Computed values

With DFT-r2SCAN, we obtain for Sr5(PO4)3Br (P63/m) a formation energy per atom of -3.1 eV per atom. Calculations on beta2-ThNa2F6 with r2SCAN0 yield a formation energy per atom of -3.9 eV per atom. Calculations on CdRb2F4 (I4/mmm, tetragonal) with r2SCAN+rVV10 yield a formation energy per atom of -2.8 eV per atom. With DFT-PBE, we obtain for SmPd2Sn (P63/mmc) a formation energy per atom of -0.8 eV per atom. Calculations on brannerite-type V2MnO6 with DFT-r2SCAN yield a formation energy per atom of -2.5 eV per atom. In the lab, it shows a formation enthalpy of -477.9 kcal/mol (powder, 298.15 K, from the elements, solution calorimetry). With DFT-PBE, we obtain for RuReVGe (P4/nmm, tetragonal) a formation energy per atom of -0.2 eV per atom. Calculations on TiHfO4 (P2/c, monoclinic) with DFT-r2SCAN yield a formation energy per atom of -3.5 eV per atom. When TiHfO4 (orthorhombic alpha-PbO2 type, disordered, Pbcn) is measured, the formation enthalpy is -2034 kJ/mol (powder, 298 K, oxide-melt solution calorimetry with tabulated oxide enthalpies). With DFT-HSE06, we obtain for VLuO3 perovskite a formation energy per atom of -3.2 eV per atom. With DFT-PBE, we obtain for antiperovskite Mn3PdN (Pm-3m) a formation energy per atom of -0.3 eV per atom. With r2SCAN+rVV10, we obtain for TaTiCS2 (P3m1, trigonal) a formation energy per atom of -1.1 eV per atom. With DFT-r2SCAN, we obtain for CoLi2H4 (I4/mmm, tetragonal) a formation energy per atom of -0.3 eV per atom. With r2SCAN+rVV10, we obtain for BeHg3Te2Cl4 (P3m1, trigonal) a formation energy per atom of -0.9 eV per atom. Calculations on Ag2Te (P63/m, hexagonal) with DFT-PBE yield a formation energy per atom of 0.0 eV per atom. When Ag2Te (monoclinic, P21/c) is measured, the formation enthalpy is -36 kJ/mol (298 K). Calculations on Fe2Co2Cs4O9 (P-3, trigonal) with DFT-r2SCAN yield a formation energy per atom of -1.6 eV per atom. Calculations on USbP (P4/nmm, tetragonal) with r2SCAN+rVV10 yield a formation energy per atom of -0.8 eV per atom. Calculations on YCl3 (P63/m, hexagonal) with r2SCAN+rVV10 yield a formation energy per atom of -2.7 eV per atom. In experiments on YCl3 (C2/m), the formation enthalpy is -1000 kJ/mol (single crystal, 298 K). With DFT-r2SCAN, we obtain for ZnCu2O2 (I-42d, tetragonal) a formation energy per atom of -0.8 eV per atom. With DFT-r2SCAN, we obtain for Y4Mg5Al3 (P-6m2) a formation energy per atom of -0.3 eV per atom. Calculations on BeB2O3F2 (R3, rhombohedral) with DFT-r2SCAN yield a formation energy per atom of -2.8 eV per atom. With DFT-r2SCAN, we obtain for BiYRa2O6 (Fm-3m, cubic) a formation energy per atom of -2.6 eV per atom. With DFT-r2SCAN, we obtain for Ba2ZnSi3 (P6/mmm) a formation energy per atom of -0.5 eV per atom. With DFT-r2SCAN, we obtain for NbBr4 (C2/m) a formation energy per atom of -1.1 eV per atom. Calculations on CaB2H8 (P-42m, tetragonal) with DFT-r2SCAN yield a formation energy per atom of -0.4 eV per atom. Calculations on GdVC2 (P63/mmc) with DFT-r2SCAN yield a formation energy per atom of -0.5 eV per atom.